Computed values

| compound | symmetry | system | theory | remark | result | expt. |
|---|---|---|---|---|---|---|
| ZrRuPtSi₂ | I4̄m2, #119 | lattice parameters set to ZrRuNiSi₂ values | DFT-PBE | - | DOS near EF (about ±0.2 eV) 0.356 states/eV per atom; polarization-averaged intraband plasma energy 5.305 eV; Drude ħω_p (ab-plane component) 4.521 eV; bare c-axis plasma frequency ωp,c 6.599 eV; direction-averaged ρλ 11.84 10⁻¹⁶ Ω m²; ρ0λ within the basal plane 15.58 10⁻¹⁶ Ω m² | - |
| BiSbSTe2 | - | sheet | DFT (LDA) | - | computed Eg^dir 0.889 eV | - |
| LaRu₃SiSb | P6̄m2, #187 | - | PET-OMAD-S (machine-learned potential) | - | second-order elastic constant C44 83.44 GPa | - |
| SiGe | P3m1 | at 4 GPa | hybrid DFT (HSE06) | - | computed energy band gap 1.05 eV | Si0.5Ge0.5 (alloy, amorphous): optical gap 1.45 eV (film, hydrogenated a-Si,Ge:H, about 50 at.% Ge, glow discharge, Tauc plot) |
| GaScBN₃ | P3m1, #156 | lattice parameters set to GaAlBN₃ values | DFT (LDA) | doubtful | electron effective mass m* 1.49 m_0 | - |
| MnFePd₂ | I4̄m2, #119 | lattice parameters set to MnFeNi₂ values | DFT-PBEsol | - | DOS near EF (about ±0.2 eV) 1.106 states/eV per atom; Fermi velocity averaged over the Fermi surface 2.569 10⁵ m/s; spin polarization near the Fermi level -19.64 %; largest local spin magnetic moment μ_spin 3.063 μB | - |
| ZnSe | - | - | DFT-PBE | - | computed energy band gap 1.17 eV | band gap 2.7 eV (p-type) |
| W5Mo3 | P2 | at 4 GPa | DFT-PBE | - | average volume per atom 15.8 Å3/atom | - |
| MoSeTe | - | sheet, uniaxial ΔL/L0 = -1.2% along the in-plane direction orthogonal to a shortest lattice vector | HSE06@PBE | - | ionization energy 5.08 eV | - |
| TiO₂ | P3₂21, #154 | -1.2% (112̄0) biaxial strain | GFN1-xTB (tight binding) | - | strain energy per atom 1.212 meV/atom; mean biaxial stress (tension positive) -0.797 GPa | - |
| HfTi3O8 | Cm | +3.6% biaxial strain in the (001) plane | GFN1-xTB (tight binding) | - | average volume per atom 11.8 Å3/atom | - |
| Al2O3 | Pna21 | -2.4% biaxial strain in the (010) plane | rigid-ion Morse (force field) | - | average volume per atom 8.5 Å3/atom | unstrained Al2O3 (Pna21): volume 8.97 Å³/atom (diffraction) |
| Al₂Ga₂SiO₈ | C2/m, #12 | - | SevenNet-0 (machine-learned potential) | - | minimum optical phonon frequency ω_min at the Γ point (imaginary modes negative) 105.5 cm^-1 | - |
| HgPb₂Sn | Cm, #8 | external pressure of 3 GPa | DFT-PBEsol | - | DOS at the Fermi level 0.475 states/eV per atom; Fermi velocity averaged over the Fermi surface 10.80 10⁵ m/s | - |
| InGaTe₃ | P6₃/mmc, #194 | - | DFT-PBE | doubtful | G_Hill 6.70 GPa; Hill Young's modulus EH 18.99 GPa; second-order elastic constant C11 49.31 GPa; second-order elastic constant C12 46.82 GPa; second-order elastic constant C13 20.63 GPa; second-order elastic constant C33 73.00 GPa | - |
| ordered Sn₀.₅Ge₂.₅N₄ | Pm, #6 | +2.4% (001) biaxial strain | DFT-PBEsol | - | average volume per atom 13.4 Å3/atom | - |
| In₈N₇As | R3, #146 | - | PET-OMat-S (machine-learned potential) | - | minimum optical phonon frequency ω_min at the Γ point (imaginary modes negative) 59.69 cm^-1 | - |
| HfCo6Ge3Si3 | P-6m2 | - | MACE-MPA-0 (machine-learned potential) | without LO-TO splitting | top zone-centre optical mode 405 cm^-1 | - |
| TaWO₅ | Pmma, #51 | - | PET-OMat-S (machine-learned potential) | - | minimum optical phonon frequency ω_min at the Γ point (imaginary modes negative) -186.7 cm^-1 | - |
| TiV₃O₈ | C2/m, #12 | shear strain of +1.5% between the [100] and [010] directions | DFT-PBEsol | - | magnetization M 0.25 μ_B/atom | - |
| TaWCrN3 | P3m1 | - | DFT-PBEsol | - | magnetization M 0.02 μ_B/atom | - |
| YLuO₃ | P3̄m1, #164 | lattice parameters set to LaLuO₃ values | optB88-vdW | - | computed Eg^dir 3.663 eV | - |
| GeSi₅ | P3m1, #156 | external pressure of 3 GPa | GW (G0W0 from PBE) | - | computed Eg^dir 2.003 eV | - |
| Hf2SnS3Se3 | - | sheet | DFT-PBE | doubtful | electron affinity χ 5.46 eV | - |